## MnSbSe2Br (010) (space group Pnma), 7.9 Å slab
r²SCAN+rVV10 results
remark: not the ground state
magnetic moment per atom: 1.00 Bohr magnetons per atom

## lanthanum platinum aluminum silicide La2PtAl6Si4 (space group R-3m), Ga at the Si position (GaSi) (site 1 of 2), on 1 of 16 sublattice sites
DFT (PBEsol) results
ΔE_sub: 0.17 eV

## GdMn2Si2 (space group I4/mmm)
DFT (r2SCAN) results
average DOS within approximately ±0.2 eV of the Fermi level: 0.586 states/eV per atom
spin polarization near the Fermi level: -31.76 %
max. atomic spin moment ms: 7.024 μ_B

## SrPbSn2O6 (space group I-42m)
DFT (PBEsol) results
remark: doubtful: the cell and its end members may not have kept one structure
mixing enthalpy with respect to I4/mcm SrSnO3 and I4/mcm PbSnO3: -2.386 meV per atom

## sodium titanium fluoride Na2TiF6 (space group P-31m), neutral Na self-interstitial (Na_{i}), 27-atom supercell
DFT (LDA) results
net spin magnetic moment per cell: 1 μ_B
max. atomic spin moment ms: 0.279 μ_B

## cesium magnesium iodide Cs2MgI4 (space group I4/mmm), (100) surface, 8.7 Å slab
PBEsol+D3 results
theoretical direct gap Eg,dir: 2.789 eV

## Sc-Ni-Ga compound ScNiGa4 (space group P21/m), Pb at the Ga position (PbGa) (2-fold site), on 1 of 16 sublattice sites
r²SCAN+rVV10+SOC results
remark: doubtful: it includes the strain energy of another functional's geometry
ΔE_sub: 1.26 eV

## WN2 (space group P6422)
DFT (r2SCAN) results
volume per atom: 20.7 Å^3/atom
experimental value: WN2 (R-3m): volume 13.18 Å³/atom (diffraction)